{"compound": "CaNbBi2O8", "space_group": "Cmmm", "system": "(010) surface, 10.7 Å film", "method": "r2SCAN+D3(BJ)-ATM", "density of states within about 0.2 eV of the Fermi energy [states/eV per atom]": 0.154}
{"compound": "Pd₄Ag₃Ga(100) slab", "space_group": "I4/mmm", "system": "8.3-Å-thick slab", "method": "r2SCAN meta-GGA", "surface energy σ [J/m2]": 1.25}
{"compound": "CmO2", "space_group": "Fm-3m", "system": "Ta substituting for Cm, 1 in 8", "method": "SCAN+rVV10", "remark": "doubtful: it includes the strain energy of another functional's geometry", "energy of substitution [eV]": -0.24}
{"compound": "Sn₂Pb₂HgSe₅", "space_group": "Cm", "method": "DFT (PBEsol)", "remark": "doubtful: the cell and its end members may not have kept one structure", "mixing energy relative to Sn₄HgSe₅ and Pb₄HgSe₅ in the C2/m structure [meV atom⁻¹]": 1.712}
{"compound": "Cr₃Si", "space_group": "Pm-3n", "method": "r2SCAN meta-GGA", "volume per atom [Å³/atom]": 11.2, "expt.": "volume 11.81 Å³/atom (diffraction)"}
{"compound": "SrCaMg₄Al₄N₈", "space_group": "P1", "method": "HSE06 hybrid DFT", "calculated density [g/cm^3]": 3.391, "average distance from each atom to its closest neighbor [Å]": 1.997, "lattice parameter a [Å]": 5.982, "unit-cell parameter b [Å]": 5.993, "c [Å]": 6.569, "average distance d_avg from Ca to the 6 nearest atoms [Å]": 2.685}
{"compound": "PbClI", "space_group": "P3m1", "system": "2D form, thickness 1 layer", "method": "GLLB-SC", "theoretical band gap [eV]": 5.00}
{"compound": "Pt₄Cu₃Sn", "space_group": "I4/mmm", "method": "r2SCAN meta-GGA", "volume per atom [Å³/atom]": 14.4}
{"compound": "CsPdCl3", "space_group": "Ibam", "method": "r2SCAN meta-GGA", "ΔEf [eV/atom]": -1.36}
{"compound": "Ca3InO", "space_group": "P63/mmc", "system": "(11-20) surface, 13.7 Å film", "method": "MACE-MPA-0 (machine-learned potential)", "surface energy σ [J/m2]": 0.72}
{"compound": "In₄P₃As", "space_group": "Pmm2", "method": "HSE06 hybrid DFT", "theoretical largest Eg near the Fermi energy [eV]": 1.069, "theoretical E_LUMO − E_HOMO [eV]": 1.069}
{"compound": "Hf4C3S", "space_group": "R-3m", "system": "neutral O interstitial, 32-atom cell", "method": "HSE06 hybrid DFT", "density of states within about 0.4 eV of the Fermi energy [states/eV per atom]": 0.147}
{"compound": "CaMg₂Au₂", "space_group": "P4/mmm", "system": "neutral calcium-on-gold antisite defect, 30-atom cell, chemical potentials of the pure elements", "method": "r2SCAN meta-GGA", "defect formation enthalpy ΔHf [eV]": 2.07}
{"compound": "Mo₃VS₆Se₂", "space_group": "P3m1", "system": "neutral vanadium-on-sulfur antisite defect (site 6 of 6), 36-atom cell, chemical potentials of the pure elements", "method": "rVV10", "defect formation enthalpy ΔHf [eV]": 3.94}
{"compound": "rock-salt CaO", "space_group": "Fm-3m", "system": "Ru substituting for Ca, 1 in 16", "method": "GW (G0W0@r2SCAN)", "theoretical largest Eg near the Fermi energy [eV]": 3.596, "theoretical E_LUMO − E_HOMO [eV]": 3.596, "expt.": "undoped CaO (Fm-3m): band gap 7.03 eV"}
{"compound": "Sc₅Bi(100) slab", "space_group": "Cmmm", "system": "8.9-Å-thick slab", "method": "r2SCAN+SOC", "remark": "doubtful: it includes the strain energy of another functional's geometry", "surface energy σ [J/m2]": 1.05}